DFT (r2SCAN) run on Sc2OsCu in No. 123 finished: bulk modulus = 122 GPa
DFT (r2SCAN) run on Ti2Al3Pt3 in R-3m (remark: doubtful: the average over energy may be far from the value at the Fermi level itself, and can even change the other way) finished: density of states within about 0.4 eV of the Fermi level = 0.595 states/eV per atom
PBEsol+DMFT run on TaCoNiGa in No. 129 finished: largest lasting moment of a d shell in the paramagnet = 0.471 μB, largest instantaneous moment of a d shell = 1.457 μB, mass enhancement of the quasiparticles = 1.643
hybrid DFT (HSE06) run on cubic antiperovskite Ca3GeO finished: lattice constant a = 4.723 Å, density = 3.292 g/cm³, mean distance to the nearest neighbour = 2.557 Å, shortest distance from O to its first shell of neighbours = 2.361 Å, longest distance from O to its first shell of neighbours = 2.361 Å; vs measured: a = 4.728 Å (diffraction)
DFT (r2SCAN) run on Nb2MoGa2 in No. 127 finished: formation energy = -0.34 eV/atom
PET-OMat-S (machine-learned potential) run on V3Cr3Ge2 in No. 155, -1.6% (0001) biaxial strain finished: volume = 12.4 Å³/atom
hybrid DFT (HSE06) run on TiNiPt2AlGa in No. 38 (remark: doubtful: it includes the strain energy of another functional's geometry) finished: energy relative to the Pmm2 order with 0% unlike pairs = 6.648 meV/atom
hybrid DFT (HSE06) run on KNaBa2Br6 in R3 finished: formation energy = -2.20 eV/atom
mBJ run on BaAgPTe4 in No. 82 finished: calculated smallest direct gap = 1.270 eV
DFT (r2SCAN) run on DyInSe2 in R-3m finished: net magnetic moment = 1.20 μB/atom
DFT (r2SCAN) run on HfTiNbSn in No. 99, +1.6% (001) biaxial strain finished: volume = 19.8 Å³/atom
DFT-PBEsol run on Zr2OsSi2 in No. 12, fixed Zr2FeSi2 cell finished: density of states within about 0.2 eV of the Fermi level = 0.449 states/eV per atom, shear modulus (Hill average) = 114.5 GPa, Young's modulus (Hill average) = 295.4 GPa, Poisson's ratio (Hill average) = 0.290, longitudinal speed of sound in a polycrystal = 6.529 km/s, transverse speed of sound in a polycrystal = 3.553 km/s
SevenNet-l3i5+D3(BJ) (machine-learned potential) run on C16H10ZnN4O2 in No. 2, +2.4% strain applied along the [100] axis finished: energy relative to the unstrained cell = 0.071 meV/atom, uniaxial stress, positive in tension = 0.102 GPa
DFT (LDA) run on CoPd2Zn in No. 99, +1.5% (001) biaxial strain finished: net magnetic moment = 0.42 μB/atom
DFT (LDA) run on Ga4AlN2As3 in No. 160, pressurized to 5 GPa finished: calculated band gap = 0.00 eV
revTPSS run on YLuAl2O6 in No. 164 finished: hole mass (harmonic mean over directions) = 1.187 m_e
DFT-PBEsol run on LaZn2In in Fm-3m finished: formation energy = -0.36 eV/atom
r2SCAN+rVV10 run on BaIn2SnO6 in No. 148, fixed SrIn2SnO6 cell (remark: doubtful) finished: hole mass (harmonic mean over directions) = 1.932 m_e
DFT (r2SCAN) run on α-tantalum hemicarbide in No. 164, +3% (11-20) biaxial strain, out-of-plane dimension fixed finished: density of states within about 0.2 eV of the Fermi level = 0.237 states/eV per atom, energy relative to the unstrained cell = 46.88 meV/atom, mean in-plane stress, positive in tension = 16.85 GPa
DFT (r2SCAN) run on FePt3Ni2 in P-1, C2/m order finished: volume = 13.5 Å³/atom
rev-vdW-DF2 run on Y6As2SbBi3 in No. 12 (remark: doubtful: it includes the strain energy of another functional's geometry) finished: formation energy = -1.18 eV/atom
PBEsol+DMFT run on ZrNbFe3Co in R3m finished: calculated band gap = 0.00 eV
DFT (r2SCAN) run on Rb2TeCl4I2 in I4/m finished: volume = 36.3 Å³/atom
hybrid DFT (HSE06) run on Ti2FePd9 in No. 123 finished: volume = 14.6 Å³/atom